Computed values

With DFT-PBEsol, we obtain for InAl$_{2}$P$_{2}$Sb (No. 156) a density of states within about 0.2 eV of the Fermi energy of 0.158 states/eV per atom, an isotropic shear modulus μ (Hill approximation) of 25.74 GPa, a VRH Young's modulus of 67.87 GPa, an elastic tensor component C$_{11}$ of 95.26 GPa, an elastic tensor component C$_{12}$ of 42.44 GPa and an elastic tensor component C$_{13}$ of 40.61 GPa.
With LAK, we obtain for Pd$_{2}$Mg$_{3}$ (No. 164) a density of states within about 0.2 eV of the Fermi energy of 0.370 states/eV per atom.
With DFT-PBEsol, we obtain for Nb$_{5}$W (No. 65) a density of states within about 0.2 eV of the Fermi energy of 1.224 states/eV per atom.
Calculations on MnPd$_{2}$In (No. 225) (+1.5% biaxial strain in the (001) plane, other dimensions held) with r2SCAN+SOC yield a density of states within about 0.2 eV of the Fermi energy of 0.424 states/eV per atom, a largest single-site spin moment (m$_{max}$) of 4.221 μ_B and a maximum absolute local orbital moment of 0.008 μ_B. Measurements on unstrained MnPd2In (Fm-3m) find an ordered moment of 4.3 μB (powder, for Mn, neutron diffraction).
With DFT-r2SCAN, we obtain for BaPtGa$_{3}$ (No. 107) a density of states within about 0.2 eV of the Fermi energy of 0.449 states/eV per atom, a direction-averaged Drude plasma frequency of 5.101 eV, a Drude plasma frequency for light polarized in the basal plane of 5.528 eV, a bare c-axis plasma frequency ω$_{p}$,c of 4.116 eV, a ⟨ρλ⟩ (orientational average) of 13.70 10⁻¹⁶ Ω m² and a (ρλ)_ab of 11.49 10⁻¹⁶ Ω m².
With HISS, we obtain for NiSi2 (Fm-3m) (-2.25% biaxial strain in the (110) plane, other dimensions held) a density of states within about 0.2 eV of the Fermi energy of 0.213 states/eV per atom, a mean Fermi velocity ⟨v$_{F}$⟩ of 7.225 10⁵ m/s, a strain energy of 15.69 meV/atom and an avg. in-plane stress (+ = tension) of -9.844 GPa.
With DFT-r2SCAN, we obtain for V$_{3}$Mo$_{3}$N$_{4}$ (No. 99) a density of states within about 0.2 eV of the Fermi energy of 0.433 states/eV per atom.
With MS1, we obtain for ZrFe$_{4}$Pd (No. 216) a density of states within about 0.2 eV of the Fermi energy of 0.713 states/eV per atom, a spin polarization P close to the Fermi level of -43.80 % and a largest single-site spin moment (m$_{max}$) of 2.452 μ_B.
Calculations on W$_{2}$Pt$_{3}$ (No. 139) (on the lattice of Cr2Pt3) with OFR2 yield a density of states within about 0.2 eV of the Fermi energy of 0.736 states/eV per atom.
With optB88-vdW, we obtain for MgCu$_{2}$VTe$_{4}$ (No. 121) a density of states within about 0.2 eV of the Fermi energy of 0.464 states/eV per atom, a spin polarization P close to the Fermi level of 95.22 % and a largest single-site spin moment (m$_{max}$) of 1.345 μ_B.
Calculations on Cd$_{8}$Al (No. 139) with r2SCAN-L yield a density of states within about 0.2 eV of the Fermi energy of 0.336 states/eV per atom.
With DFT-PBEsol, we obtain for Ti$_{5}$Pt$_{3}$ (No. 229) a density of states within about 0.2 eV of the Fermi energy of 0.921 states/eV per atom, an isotropic shear modulus μ (Hill approximation) of 49.84 GPa, a VRH Young's modulus of 137.4 GPa, an elastic tensor component C$_{11}$ of 244.5 GPa, an elastic tensor component C$_{12}$ of 159.9 GPa and an elastic tensor component C$_{44}$ of 55.59 GPa.